We ran PET-OMat-S (machine-learned potential) on orthorhombic VWRhPt (Pmmm) and found that its average volume per atom is 15 Å3/atom. We ran r²SCAN+D3(BJ) on orthorhombic InGaP$_{2}$ (Cmmm) (at 3 GPa) and found that its average volume per atom is 23 Å3/atom. We ran GGA-PBEsol on tetragonal Cs$_{2}$GaCl$_{5}$ (I4mm) and found that its average volume per atom is 33 Å3/atom. We ran r2SCAN meta-GGA on epsilon-dititanium nitride (P4$_{2}$/mnm) (+1.5% [110] uniaxial strain) and found that its average volume per atom is 12 Å3/atom. Measurements on unstrained Ti2N (P42/mnm) find a volume of 12.37 Å³/atom (diffraction). When rhombohedral Pd$_{2}$CuSn$_{4}$ (R-3m) is calculated with r2SCAN meta-GGA, the average volume per atom is 21 Å3/atom. We ran HSEsol+SOC on rhombohedral HfZrCS (R3m) and found that its average volume per atom is 15 Å3/atom. When ScHfZr3 (Cm) is calculated with rev-vdW-DF2, the average volume per atom is 23 Å3/atom. We ran GGA-PBEsol on low-cristobalite AlPO4 (C2221) and found that its average volume per atom is 15 Å3/atom. As measured, AlPO4 (P3121) has a volume of 12.89 Å³/atom (diffraction). When monoclinic K$_{4}$SnPbSe$_{2}$Te$_{2}$ (Pm) is calculated with r2SCAN meta-GGA, the average volume per atom is 40 Å3/atom. When MgZr3 (Cmcm) is calculated with PET-MAD-S 1.6 (machine-learned potential), the average volume per atom is 23 Å3/atom. We ran MACE-MPA-0 (machine-learned potential) on tetragonal Ni$_{6}$Ga$_{4}$AlSn (I4/mmm) and found that its average volume per atom is 13 Å3/atom. We ran r2SCAN meta-GGA on trigonal Ga$_{3}$NAs$_{2}$ (P3m1) (at 1.5 GPa) and found that its average volume per atom is 18 Å3/atom. When zinc-blende BP (F-43m) (+2% uniaxial strain along [110]) is calculated with GGA-PBEsol, the average volume per atom is 12 Å3/atom. In the lab, unstrained BP (F-43m) shows a volume of 11.77 Å³/atom (diffraction). We ran PBE0-1/3 on Cd4Mg2STe5 (P3m1) and found that its average volume per atom is 33 Å3/atom. We ran r²SCAN+D3(BJ) on tetragonal Cs$_{2}$Rb$_{2}$OAt$_{2}$ (I4/mmm) and found that its average volume per atom is 44 Å3/atom. When tetragonal AuAg$_{2}$In (I4/mmm) is calculated with HSE06 hybrid DFT, the average volume per atom is 19 Å3/atom.